DFT results

Within PBEsol, VTaS4 in P-1 is found to have a K0 of 84 GPa.
Within PBEsol, ordered Ba₀.₅Sr₀.₅SnSe₂ in P2/m, No. 10 is found to have an effective mass of electrons of 0.21 mₑ.
Mg2SiO4 in P-3m1 (-1.6% biaxial strain in the (0001) plane) was studied in HSE06, where its volume per atom equals 10.2 Å³/atom. In the lab, unstrained Mg2SiO4 (Pnma) shows a volume of 10.36 Å³/atom (295 K, diffraction).
Within vdW-DF-cx, Hf₂ZrCo₃ in P4/mmm, No. 123 (remark: doubtful) is found to have a total magnetic moment per atom of 0.19 μ_B/atom.
Ti₄Co₂AuIn₄ in P2/m, No. 10 was studied in PBEsol, where its D(E) averaged from about 0.4 eV below to about 0.4 eV above EF equals 0.721 states/eV per atom.
Within PBEsol+DMFT, YRh₂Si₂ in I4/mmm, No. 139 is found to have a largest screened d-shell local moment in the paramagnetic phase of 0.000 μB, a maximum equal-time d-shell moment of 1.177 μB and an effective mass enhancement of 1.041.
Within HSE06, ordered Hf₀.₅Ti₀.₅O₂ in Pm, No. 6 (cell parameters taken from HfZrO₄) (remark: doubtful) is found to have a harmonic average of the effective mass of holes over crystal directions of 1.243 mₑ.
Within MN12-SX, MgCdHgTe₃ in C222₁, No. 20 (remark: doubtful: differences from other cells or methods may come from unequal k-meshes, smearings or other settings) is found to have a calculated smallest direct gap of 1.437 eV.
Within HSE06, B₅SbAs₄ in R3m, No. 160 is found to have a calculated band gap of 1.28 eV.
Within optB86b-vdW, ordered Pd₂AgMg₀.₅Zn₀.₅ in P4/mmm, No. 123 is found to have a formation enthalpy of -0.39 eV/atom.
MoRu₄Ge₃ in I4/mmm, No. 139 was studied in PBEsol, where its D(E) averaged from about 0.2 eV below to about 0.2 eV above EF equals 0.823 states/eV per atom and its largest single-site spin moment (m_max) equals 0.790 μB.
PtCo₂Pd in P3m1, No. 156 was studied in HSE06, where its D(E) averaged from about 0.2 eV below to about 0.2 eV above EF equals 0.464 states/eV per atom, its spin polarization near the Fermi level equals -44.37 % and its largest single-site spin moment (m_max) equals 2.275 μB.